First-principles data

Formula; Symmetry; Method; Remark; Bulk modulus K [GPa]; measured
Al2AsTi6; P-62m; DFT (PBEsol); -; 129; -
Ba2GeO6Zr; Fm-3m; DFT (r2SCAN); -; 175; -
Cl6KRbSn; P3m1; DFT (LDA); -; 20; -
AgAl2CuTi2; P-6m2; DFT (PBEsol); -; 127; -
IrSnTa; F-43m; DFT (PBEsol); -; 198; -
AlTaTiW; F-43m; PET-MAD-S 1.6 (machine-learned potential); -; 154; -
AuGaS2; I-42m; SevenNet-l3i5 (machine-learned potential); -; 25; -
V2MoAu; P4/nmm; DFT (PBEsol); -; 214; -
MoTa2Ti; Fm-3m; DFT (PBEsol); -; 200; -
HgCd4S2Te3; R3m; Stillinger-Weber (force field); -; 48; -
AuCaN; P4_2/mmc; PET-MAD-S 1.6 (machine-learned potential); -; 92; -
Hg7S5Te2; R3m; Stillinger-Weber (force field); -; 58; -
AlNi; Pmmn; PET-OMAD-S (machine-learned potential); -; 153; AlNi (Pm-3m): bulk modulus 158 GPa
KLiTe; Pnma; PET-OMat-S (machine-learned potential); -; 19; -
BMgPdRh2; P4/mmm; SevenNet-l3i5 (machine-learned potential); -; 168; -
CaYGe2; Amm2; DFT (PBEsol); -; 68; -
Al4As2InN3; I-4m2; PET-OMAD-S (machine-learned potential); -; 122; -
Sn3Tl7; C2/m; SevenNet-0 (machine-learned potential); doubtful: it relaxed to a cell whose proportions differ from the given one's by over 8%; 29; -
Ag2Au4BaSrZn4; C2/m; DFT (PBEsol); -; 71; -
AlF6Li2Na; R-3; DFT (PBEsol); -; 60; -
BC2Zn2; I4/mmm; hybrid DFT (HSE06); -; 134; -
CsO4RbSc2; P-6m2; DFT (PBEsol); -; 104; -
Cd4HgSe2Te3; R3m; DFT (PBEsol); -; 45; -
LuScSe2; R3m; PET-MAD-S 1.6 (machine-learned potential); -; 86; -